When ZnCr2O4 [I41/amd] (+1.5% biaxial strain in the (001) plane) is calculated with rigid-ion Morse (force field), the volume is 11 Å^3/atom. Experiment gives unstrained ZnCr2O4 (Fd-3m) a volume of 10.32 Å³/atom (298 K, diffraction).